Computed values

Al2Ba2Se5 (P-3m1, No. 164); LDA; volume: 29.1 Å³ per atom
PbAgRbF6 (P312, No. 149); r²SCAN; volume: 20.5 Å³ per atom
HgCd4SeTe4 (R3m); PBEsol; volume: 33.0 Å³ per atom
MgIn2SnO6 (R3), -0.5% uniaxial strain along [1-100]; PET-OMAD-S+D3(BJ) (machine-learned potential); volume: 11.8 Å³ per atom
SnGe (P-6m2); LDA; volume: 27.2 Å³ per atom
WYbF6 (Fm-3m, No. 225); PBEsol; volume: 18.6 Å³ per atom
Li2ClBr (P-4m2), at 1 GPa; vdW-DF3-opt2; volume: 21.6 Å³ per atom
L12 titanium trialuminide, (001) plane strained biaxially by -0.5%; HSE06; volume: 15.4 Å³ per atom
HgZn3S4 (Amm2, No. 38); HSE06; volume: 22.5 Å³ per atom
AlB2P2Sb (P3m1, No. 156); PET-OMat-S (machine-learned potential); volume: 17.0 Å³ per atom
Al2Li2SSe3 (C2, No. 5); r²SCAN50; volume: 21.8 Å³ per atom
InHg2AgS4 (I-42m, No. 121); SOGGA; volume: 24.4 Å³ per atom
NbTaHfC3 (P4mm, No. 99); PBEsol; volume: 11.4 Å³ per atom
MgCs2H4 (I4/mmm, No. 139); revTPSS; volume: 19.4 Å³ per atom [observed: MgCs2H4 (Pnma): volume = 23.59 Å³/atom (diffraction)]
SrBaO4 (Cmmm, No. 65), (100) plane strained biaxially by -1%; PBEsol+D3; volume: 14.7 Å³ per atom
yttrium sulfide (Y2S3) (Fddd, No. 70); r²SCAN; volume: 26.1 Å³ per atom [observed: Y2S3 (P21/m): volume = 23.57 Å³/atom (293 K, diffraction)]
InBaSb (P3m1, No. 156); LDA; volume: 33.6 Å³ per atom
strontium oxide (SrO) (P6_3/mmc, No. 194), initially wurtzite; r²SCAN; volume: 20.3 Å³ per atom [observed: SrO (Fm-3m): volume = 14.99 Å³/atom (diffraction)]
CuBiO4 (I-4); WC; volume: 14.0 Å³ per atom
lithium iodide (LiI) (P-3m1, No. 164), ε_[1-100] = +1%, uniaxial; LDA; volume: 29.8 Å³ per atom [observed: unstrained LiI (Fm-3m): volume = 27.00 Å³/atom (diffraction)]
Sc4Au4Cu3Ag (I4mm); PBEsol; volume: 16.7 Å³ per atom
Nb3Ta3CN2 (P3m1, No. 156); r²SCAN+SOC; volume: 13.6 Å³ per atom
PbSc3 (P6_3/mmc, No. 194); HSE06; volume: 23.6 Å³ per atom
ScRhTe (F-43m), +2.25% biaxial strain in the (001) plane; PBEsol; volume: 20.8 Å³ per atom
CoMn3B2 (Fmm2); HSE06 (remark: doubtful); volume: 10.4 Å³ per atom
thortveitite-type scandium pyrogermanate (C2/m, No. 12), (100) plane strained biaxially by -1.5%; MS1; volume: 12.5 Å³ per atom
AuCuLa10 (I4/mmm, No. 139); HSE06; volume: 34.5 Å³ per atom
InCd2NaSe3S (Cm, No. 8); MACE-MPA-0+D3(BJ) (machine-learned potential); volume: 28.4 Å³ per atom
HfNb2TaN4 (P3m1); HSE06; volume: 10.7 Å³ per atom
wurtzite magnesium telluride (P6_3mc, No. 186), (0001) plane strained biaxially by -1.5%; PET-MAD-S 1.6 (machine-learned potential); volume: 33.2 Å³ per atom [observed: unstrained MgTe (P63mc): volume = 32.42 Å³/atom (diffraction)]
Ti3TaSn2 (P-3m1); PET-MAD-S 1.6 (machine-learned potential); volume: 18.1 Å³ per atom
WNbO4 (P2/m, No. 10); BEEF-vdW; volume: 13.1 Å³ per atom